{"compound": "hcp erbium", "method": "vdW-DF3-opt2", "cell volume per atom [A^3/atom]": 29.5, "experiment": "volume = 30.50 Å³/atom (43 K, diffraction)"}
{"compound": "iron(II) iodide (FeI₂)", "space_group": "P3̄m1", "method": "PBEsol", "c [Å]": 6.700, "experiment": "a = 4.04, c = 6.74 Å (CdI2 type)"}
{"compound": "alpha-Sn₂Hg₃K₂S₈", "method": "vdW-DF3-opt2", "cell volume per atom [A^3/atom]": 27.2, "experiment": "volume = 27.20 Å³/atom (293 K, diffraction)"}
{"compound": "MoNa₃O₄Cl", "space_group": "P4/nmm", "method": "vdW-DF3-opt2", "cell volume per atom [A^3/atom]": 16.4, "experiment": "volume = 16.66 Å³/atom (296 K, diffraction)"}
{"compound": "M-type hexaferrite BaFe₁₂O₁₉", "method": "PBE+U", "remark": "the highest polar mode's", "TO phonon frequency at Γ [1/cm]": 638}
{"compound": "rock-salt EuS", "space_group": "Fm-3m", "method": "PBE", "spin contribution to the Eu magnetic moment [Bohr magnetons]": 6.72}
{"compound": "hexagonal Pd₂Ge", "method": "HSEsol", "cell volume per atom [A^3/atom]": 14.5}
{"compound": "SnGa₄S₇", "space_group": "Pc", "system": "structure relaxed at the r²SCAN level", "method": "evGW0", "theoretical min. direct gap [eV]": 4.14, "experiment": "band gap = 3.1 eV"}
{"compound": "CaC2-type barium carbide", "method": "PET-MAD (a learned potential that was trained on r²SCAN), at its own relaxed structure and not DFT's", "cell volume per atom [A^3/atom]": 23.2}
{"compound": "ytterbium(II) chloride (YbCl₂)", "space_group": "Pbca", "method": "PBEsol", "theoretical energy band gap [eV]": 1.00}
{"compound": "strontium copper oxychloride (Sr₂CuO₂Cl₂)", "space_group": "I4/mmm", "method": "RPBE", "remark": "it relaxed far from the starting structure", "net magnetization [μB per atom]": 0.00}
{"compound": "NiMn", "space_group": "P4/mmm", "method": "PET-OMat (a learned potential that was trained on PBE), at its own relaxed structure and not DFT's", "remark": "in space group Pm-3m", "formation energy from the elements [eV per atom]": -0.03}